Simulation summary

GGA-PBE run on palladium cobalt silicide PdCoSi₂ in P2₁/m finished: formation energy = -0.54 eV/atom
DFT-LDA run on calcium barium hydride CaBaH₄ in P6̄m2 finished: formation energy = -0.57 eV/atom
PET-MAD-S 1.6+D3(BJ) (machine-learned potential) run on zinc gallium aluminum sulfide ZnGaAlS₄ in I4̄ finished: formation energy = -1.13 eV/atom
r²SCAN run on barium lead tin oxide Ba₂PbSnO₆ in P4/mmm finished: formation energy = -2.21 eV/atom
PET-OMat-S (machine-learned potential) run on ZrNbFe2 in Amm2 (remark: doubtful: it relaxed to a cell whose proportions differ from the given one's by over 8%) finished: formation energy = -0.02 eV/atom
r²SCAN run on Zr₂NbCN₂ in I4mm (remark: doubtful: it includes the strain energy of another functional's geometry) finished: formation energy = -1.43 eV/atom
SevenNet-0 (machine-learned potential) run on Ga₇N₂P₃As₂ in Cm finished: formation energy = -0.24 eV/atom
GGA-PBEsol run on AlTa₃C₂ MAX phase finished: formation energy = -0.64 eV/atom
PET-OMat-S (machine-learned potential) run on Sn₂GeSiN₄ in Cm finished: formation energy = -0.22 eV/atom
GGA-PBEsol run on lithium copper nitride Li₂CuN in P3m1 finished: formation energy = -0.22 eV/atom
GGA-PBE run on delafossite CoPtO₂ (remark: doubtful: it includes the strain energy of another functional's geometry) finished: formation energy = -0.78 eV/atom
r²SCAN run on HfSr₂Si₂O₈ in P4bm (remark: doubtful: it includes the strain energy of another functional's geometry) finished: formation energy = -3.34 eV/atom
PBE+D3(BJ) run on ZrSn₂Se₃Te₃ in P3m1 finished: formation energy = -0.51 eV/atom
GGA-PBEsol run on MgZnTe2 in R3m finished: formation energy = -0.59 eV/atom
GGA-PBEsol run on lanthanum ruthenium aluminum oxide La₂RuAlO₆ in P4/mmm finished: formation energy = -2.73 eV/atom
GGA-PBEsol run on Nb₃Ti₃C₄Si₂ in P3m1 finished: formation energy = -0.79 eV/atom
GGA-PBEsol run on GaVSe4 in Cmmm finished: formation energy = -0.35 eV/atom
PET-OMat-S (machine-learned potential) run on Lu-Pt-Ga compound LuPtGa₂ in P4/mmm finished: formation energy = -0.70 eV/atom
PBE+U run on strontium manganese rhenium oxide Sr₂MnReO₆ in Fm3̄m finished: formation energy = -2.63 eV/atom
GGA-PBEsol run on Pb2TiSiO6 in Fm-3m finished: formation energy = -2.24 eV/atom
rev-vdW-DF2 run on GeSb₂Te₄ in R3m finished: formation energy = -0.11 eV/atom; vs experiment: GeSb2Te4 (phase not stated): formation enthalpy = -92 kJ/mol, or -0.136 eV/atom
GGA-PBE run on potassium copper fluoride K₂CuF₄ in C2/m finished: formation energy = -2.21 eV/atom
PET-OMat-S (machine-learned potential) run on NiBr2 in P-3m1, started as C2/m (remark: doubtful: it includes the strain energy of another functional's geometry) finished: formation energy = -0.52 eV/atom; vs experiment: formation enthalpy = -212 kJ/mol (CdI2 type)
GGA-PBEsol run on InAlN2 in C2/m finished: formation energy = -0.39 eV/atom
SevenNet-0 (machine-learned potential) run on tin platinum telluride SnPt₂Te₆, two-dimensional structure finished: formation energy = -0.35 eV/atom
MACE-MPA-0 (machine-learned potential) run on CsCl-type PdSc finished: formation energy = -0.90 eV/atom; vs experiment: formation enthalpy = -178 kJ/mol, or -0.925 eV per atom (give or take 0.023, by direct synthesis calorimetry)
DFT-LDA run on InAlO3 in R3m (remark: doubtful: it includes the strain energy of another functional's geometry) finished: formation energy = -2.19 eV/atom
PET-OMat-S (machine-learned potential) run on ZrTaCoSi2 in I-4m2 finished: formation energy = -0.48 eV/atom
rSCAN run on tin germanide SnGe in Imm2 finished: formation energy = 0.06 eV/atom
PBE+D3(BJ) run on Ga3Te4 in Fd-3m (remark: doubtful: it includes the strain energy of another functional's geometry) finished: formation energy = -0.17 eV/atom
DFT-LDA run on rubidium thorium fluoride Rb₂ThF₆ in P6̄2m finished: formation energy = -3.85 eV/atom
GGA-PBEsol run on titanium palladium silicide Ti₇PdSi₈ in Pm finished: formation energy = -0.75 eV/atom